CoP3 (Im-3): theory against experiment

Bulk modulus
- calculated, AM05: 167 GPa
- calculated, PBEsol: 167 GPa
- calculated, PBE0: 161 GPa
- calculated, r²SCANh: 161 GPa
- calculated, BEEF-vdW: 140 GPa
- calculated, LDA: 175 GPa
- calculated, PET-MAD, Reuss's bound at 300 K, on a structure that the potential relaxed and DFT didn't: 127 GPa
- calculated, rVV10: 136 GPa
- calculated, r2SCAN: 158 GPa
- calculated, B3LYP: 133 GPa
- calculated, r²SCAN0: 160 GPa
- calculated, PET-OMat, Reuss's bound at 300 K, on a structure that the potential relaxed and DFT didn't: 146 GPa
- calculated, vdW-DF-cx: 160 GPa
- calculated, PBE: 150 GPa
- experiment: 152 GPa (skutterudite)

Volume
- calculated, PBEsol: 13.93 Å³/atom
- calculated, PBE+U: 14.43 Å³/atom
- calculated, r2SCAN: 14.21 Å³/atom
- calculated, r²SCAN, at 300 K with vibrations: 14.33 Å³/atom
- calculated, vdW-DF-cx: 14.11 Å³/atom
- calculated, LAK: 14.7 Å³/atom
- calculated, AM05: 13.87 Å³/atom
- calculated, RPBE: 14.66 Å³/atom
- calculated, PBE: 14.39 Å³/atom
- calculated, LDA: 13.68 Å³/atom
- calculated, revTPSS: 14.01 Å³/atom
- calculated, MACE-MPA-0 (a learned potential that was trained on PBE), at its own relaxed structure and not DFT's: 14.53 Å³/atom
- calculated, PBE0: 14.02 Å³/atom
- calculated, optB88-vdW: 14.59 Å³/atom
- experiment: 14.33 Å³/atom (diffraction)

Lattice constant a
- calculated, LDA: 7.593 Å
- calculated, r2SCAN: 7.69 Å
- calculated, optB86b-vdW: 7.705 Å
- calculated, RPBE: 7.77 Å
- calculated, OFR2: 7.685 Å
- calculated, vdW-DF3-opt2: 7.701 Å
- calculated, PBE0: 7.655 Å
- calculated, PBE: 7.721 Å
- calculated, r²SCANh: 7.667 Å
- calculated, HSE06: 7.657 Å
- calculated, PBEsol: 7.64 Å
- calculated, revPBE+D3: 7.591 Å
- calculated, PBE+D3: 7.64 Å
- calculated, BLYP: 7.882 Å
- experiment: 7.707 Å (skutterudite, 298 K)

Band gap
- calculated, optB86b-vdW: 0.00 eV
- calculated, vdW-DF3-opt2: 0.00 eV
- calculated, revPBE+D3: 0.00 eV
- calculated, vdW-DF2: 0.00 eV
- calculated, rev-vdW-DF2: 0.00 eV
- calculated, HISS, on the r²SCAN structure: 0.44 eV
- calculated, RPBE: 0.00 eV
- calculated, LDA: 0.00 eV
- calculated, r2SCAN: 0.00 eV
- calculated, PBEsol: 0.00 eV
- calculated, PBEsol-1/2, on the r²SCAN structure: 0.41 eV
- calculated, PBE: 0.00 eV
- calculated, PBE0: 0.65 eV
- calculated, PBEsol with its own U and V, on the r²SCAN structure: 0.00 eV
- experiment: 0.45 eV (optical gap, at an unstated temperature)
- experiment: 0.43 eV (skutterudite, 298 K)

Formation energy
- calculated, r2SCAN: -0.511 eV/atom
- calculated, HSE06: -0.486 eV/atom
- calculated, PBEsol: -0.626 eV/atom
- calculated, LAK: -0.332 eV/atom
- calculated, vdW-DF-cx: -0.574 eV/atom
- calculated, HSE06+D3: -0.571 eV/atom
- calculated, rVV10: -0.449 eV/atom
- calculated, PBE0: -0.49 eV/atom
- calculated, LDA: -0.666 eV/atom
- calculated, PBE: -0.537 eV/atom
- calculated, optB88-vdW: -0.505 eV/atom
- calculated, RPBE: -0.458 eV/atom
- calculated, MACE-MPA-0 (a learned potential that was trained on PBE), at its own relaxed structure and not DFT's: -0.492 eV/atom
- calculated, revPBE+D3: -0.624 eV/atom
- experiment: -204.7 kJ/mol, or -0.5304 eV/atom (formation enthalpy, 298 K, relative to white phosphorus)
- experiment: -64 kcal/mol, or -0.694 eV/atom (formation enthalpy, 298 K)
- experiment: -48.9 kcal/mol, or -0.53 eV/atom (formation enthalpy, 298 K)

Density
- calculated, PBE: 4.383 g/cm³
- calculated, HSE06: 4.5 g/cm³
- calculated, r2SCAN: 4.44 g/cm³
- calculated, r²SCAN+rVV10: 4.46 g/cm³
- calculated, r²SCANh: 4.48 g/cm³
- experiment: 4.41 g/cm³ (skutterudite, 298 K, X-ray density)
- experiment: 4.407 g/cm³ (x-ray)